Within r²SCAN+rVV10, Li2MgSe2 (P4_2/nmc) is found to have a calculated band gap of 3.2 eV. Experiment gives FeTe2 (Pnnm) a thermal conductivity of 3.36 W/(m K) (polycrystal, 300 K, measured total). Within Boltzmann equation in PET-MAD, on a structure that the potential relaxed and DFT didn't, FeTe2 (Pa-3) (temperature: 300, grain: 50) is found to have a mean lattice thermal conductivity at 300 K by the Boltzmann equation in a learned potential of 11.78 W/(m K), a lattice thermal conductivity in its best direction at 300 K by the Boltzmann equation in a learned potential of 11.78 W/(m K), a lattice thermal conductivity in its worst direction at 300 K by the Boltzmann equation in a learned potential of 11.78 W/(m K), a ratio of the best direction's lattice thermal conductivity to the worst's at 300 K by the Boltzmann equation in a learned potential of 1.00, a mean lattice thermal conductivity with one isotope of each element at 300 K by the Boltzmann equation in a learned potential of 12.28 W/(m K) and a mean width of the phonons, as a share of their frequency, at 300 K by the Boltzmann equation in a learned potential of 0.60 %. O3Rb2Sn2 (R-3m) (wavelength: 580, thickness: 600, diameter: 10, bias: 0.5, gap: HSE06, bands: semilocal) was studied in AMSET (on r²SCAN's bands), where its mobility of electrons in the photodiode equals 54.7 cm²/(V s) and its mobility of holes in the photodiode equals 101.7 cm²/(V s). Within HSE06, Cd3O4Sr (R-3c) is found to have a calculated least direct gap of 1.14 eV and a density of 7.23 g/cm³. Within r²SCAN, TiCu3Al (Cmcm) is found to have a spin polarisation of the current, negative for the minority spin of 0.00 %, a lowest plasma frequency of any direction of 3.64 eV, a highest plasma frequency of any direction of 4.31 eV, a resistivity times mean free path of 14.4 10⁻¹⁶ Ω m², a resistivity times mean free path, along the best axis of 12.8 10⁻¹⁶ Ω m² and a resistivity times mean free path, along the worst axis of 16.6 10⁻¹⁶ Ω m². Ca4Ta3NbN8 (R-3m) was studied in r²SCAN, where its logarithmic mean energy of the phonons that couple in r2SCAN equals 15.9 meV, its London penetration depth without defects in r2SCAN equals 63 nm, its coherence length without defects in r2SCAN equals 16 nm, its spread of the superconducting gap over the Fermi surface in r2SCAN equals 26 % and its product of λ and the phonons' mean square energy in r2SCAN equals 1294 meV². Within r²SCAN, Cs3AuSi4 (Pmmn) (temperature: 300) is found to have a lattice thermal conductivity in its best direction at 300 K by the Boltzmann equation in r2SCAN of 0.72 W/(m K), a mean lattice thermal conductivity with one isotope of each element at 300 K by the Boltzmann equation in r2SCAN of 0.52 W/(m K), a share of the heat-carrying phonons' scattering that is by four-phonon collisions at 300 K by the Boltzmann equation in r2SCAN of 19.3 %, a free path beyond which half of the heat is carried at 300 K by the Boltzmann equation in r2SCAN of 10.3 nm, a lattice thermal conductivity along a at 300 K by the Boltzmann equation in r2SCAN of 0.49 W/(m K) and a lattice thermal conductivity along b at 300 K by the Boltzmann equation in r2SCAN of 0.34 W/(m K). Within PBE0, Ba3C2N8O7Si6 (P1) is found to have a calculated least direct gap of 6.44 eV, a calculated band gap with spin-orbit coupling of 6.35 eV, a density of 3.57 g/cm³ and an energy above competing phases of 28 meV/atom. Cl6TiW (P-31m) was studied in r²SCAN+U+rVV10, where its bulk modulus equals 16 GPa. Within r²SCAN+rVV10, Hg4Sn23 (I-43m) is found to have a bulk modulus of 44 GPa. Within r²SCANh, Rb2ZnAlAs2I (I-4m2) is found to have an energy of formation of -0.9 eV/atom. K3Mo4O12 (Im-3m) was studied in r²SCAN, where its width of the clear window above the lowest plasmon equals 1.05 eV, its width of the hyperbolic range of photon energy equals 0.00 eV, its chroma C* equals 51, its lightness L* equals 29, its redness a* equals 44 and its yellowness b* equals -26. GaInTe2 (Cm) was studied in r²SCAN's bands fitted to HSE06's (with spin-orbit coupling), where its band gap of the bands used, in HSE06 with spin-orbit coupling equals 1.27 eV. GaIn4Ir2Rh (P-4n2) was studied in PBEsol, where its density equals 11.78 g/cm³, its energy above competing phases equals 83 meV/atom and its states at Fermi level equals 0.12 per eV per atom. CuDyGa2Zn (I4mm) was studied in phonons alone in r²SCAN, at 300 K, where its mean free path of electrons at 300 K in r2SCAN equals 8.2 nm. Ir3MgNbSb3V (Cm) was studied in r²SCAN, where its energy of formation equals -0.6 eV/atom. Within r²SCAN, CoCrO6W (P312) is found to have a bulk modulus of 273 GPa. Within r²SCAN, Cd2MgP2 (P-3m1) is found to have a shear modulus of 23 GPa and a Young's modulus of 62 GPa. Within r²SCAN+rVV10, MoPaReU3 (P3m1) is found to have a volume of 18 Å³/atom. In experiments on CoLiO2 (R-3m), the thermal conductivity is 4 W/(m K) (polycrystal, 280 K, steady-state). layered CoLiO2 (temperature: 300) was studied in Boltzmann equation in r²SCAN+U, where its mean lattice thermal conductivity in r2SCAN+U at 300 K equals 30.1 W/(m K), its lattice thermal conductivity in its worst direction at 300 K by the Boltzmann equation in r2SCAN+U equals 8.27 W/(m K), its ratio of the best direction's lattice thermal conductivity to the worst's at 300 K by the Boltzmann equation in r2SCAN+U equals 4.96, its mean width of the phonons, as a share of their frequency, at 300 K by the Boltzmann equation in r2SCAN+U equals 1.43 % and its share of the lattice thermal conductivity that is tunnelling between modes at 300 K by the Boltzmann equation in r2SCAN+U equals 0.63 %. Sc17CO6N10 (C2/m) (wavelength: 555, thickness: 200) was studied in PBEsol, from the optical spectrum, where its plasma energy of the free electrons equals 3.89 eV. O6WZr2 (P4_2/nmc) was studied in r²SCAN+U, where its density equals 7.93 g/cm³ and its energy above competing phases equals 63 meV/atom. Experiment gives C2HfTa (alloy, Fm-3m) a Young's modulus of 559.3 GPa. Within PBEsol, C2HfTa (R-3m) is found to have a shear modulus of 219 GPa and a Young's modulus of 527 GPa. Within r²SCAN, AlHSc3 (100) (Pm-3m) is found to have a surface energy of 1.3 J/m2. Mo2O8Zr (P-3m1) was studied in HSE06, where its calculated least direct gap equals 4.69 eV. AlReSi (I4mm) was studied in r²SCAN, where its shear modulus equals 183 GPa and its Young's modulus equals 432 GPa. Within HSE06, Mg6NiO8 (Fm-3m) is found to have a volume of 10 Å³/atom. Within r²SCAN+rVV10, Si2Ta3 (P4/mbm) is found to have a density of 12.82 g/cm³, an energy above competing phases of 44 meV/atom, a cohesive energy of 7.55 eV/atom and a states at Fermi level of 0.57 per eV per atom. Tm3S4 (Cmmm) was studied in r²SCAN+rVV10, for the best-conducting or the mean polarisation, where its photon energy at which transitions between bands give an ε2 of 1 for the best-conducting or the mean polarisation equals 3.33 eV and its energy of the lowest plasmon for the best-conducting or the mean polarisation equals 1.72 eV. Within PBEsol, NiAs-type MgTe (10-12) (P6_3/mmc) is found to have a surface energy of 0.5 J/m2. Within r²SCAN, Be2S5Zn3 (10-2) (C2) is found to have a surface energy of 0.6 J/m2. C4Sc3Tc (Immm) was studied in r²SCAN, where its energy of formation equals -0.6 eV/atom.